| crystal | symmetry | method | atomic volume [A^3/atom] | observed |
|---|---|---|---|---|
| W2RuSe4 | P-1, no. 2 | HSE06 | 21.6 | - |
| Ag4SiGeSe2Te4 | Cm | PBEsol | 27.8 | - |
| silver astatide (AgAt) | F-43m, no. 216 | HSE06 | 39.3 | - |
| IrCu2In3 | C2/m, no. 12 | PBEsol | 16.4 | - |
| SrAu2Al2 | I4/mmm, no. 139 | PBEsol | 21.0 | - |
| Zn2Ge2Sb3As | C2, no. 5 | PBEsol | 26.6 | - |
| Hg3SSe2 | Cc, no. 9 | r2SCAN | 28.5 | - |
| HfTiZr2Se2O10 | Cm, no. 8 | rev-vdW-DF2 | 13.1 | - |
| GeSc2Te4 | I-4m2 | PBEsol | 27.9 | - |
| CdGeO3 | R-3c | SevenNet-l3i5+D3(BJ) (machine-learned potential) | 10.6 | CdGeO3 (C2/c): volume 13.41 Å³/atom (diffraction) |
| MgSnCoF6 | P312, no. 149 | r2SCAN | 13.8 | - |
| Hf2TiSi2 | C2/m | HSE06 | 17.4 | - |
| spinel magnesium gallate | - | SG4 | 10.4 | - |
| PbSn2S3 | P-3m1, no. 164 | PBEsol | 24.2 | - |
| Mn2IrCo2CuAl2 | P-4m2 | PBEsol | 12.1 | - |
| V6Pb2O | P-3m1, no. 164 | PBEsol | 14.3 | - |
| Ca3Zn2Ge4 | C2/m, no. 12 | PBEsol | 20.6 | - |
| BaGa2Ge2 | I4/mmm | r2SCAN+D3(BJ)-ATM | 23.2 | - |
| RbCl3 | P-1, no. 2 | r2SCAN | 39.6 | - |
| aluminum oxychloride (AlOCl) | Pca21, no. 29 | MACE-MPA-0+D3(BJ) (machine-learned potential) | 20.3 | AlOCl (Pmmn): volume 16.71 Å³/atom (diffraction) |
| Ga4AlSb5 | I-4m2, no. 119 | PET-OMAD-S (machine-learned potential) | 28.6 | - |
| BeGeAs2 | I-42d | r2SCAN | 19.8 | - |
| In4Al3GaN2As6 | Cm | PBEsol | 21.6 | - |
| Sc3Ir2Zn | P4/mmm, no. 123 | PBEsol | 16.8 | - |